First-principles data

formula, space group, functional, volume per atom [Å^3/atom], expt.
LaScNiS3, P21/m, PET-OMat-S (machine-learned potential), 19.8, -
CaCdCs₂I₆, "P3̄m1, No. 164", DFT (PBEsol), 42.4, -
Au₃GaY₄, "Cm, No. 8", hybrid DFT (HSE06), 23.9, -
As₂BiSbSc₂Y₂, "Pm, No. 6", DFT (r2SCAN), 25.4, -
Nb₂Ni₉Ti₄, "Cm, No. 8", PET-OMat-S (machine-learned potential), 13.1, -
Ta3TiCo12, Immm, PET-OMat-S (machine-learned potential), 12.1, -
BaO6Br2, C2/c, DFT (PBEsol), 17.8, volume 17.99 Å³/atom (diffraction)
KH2NiPO5, Pmn21, DFT (r2SCAN), 10.7, -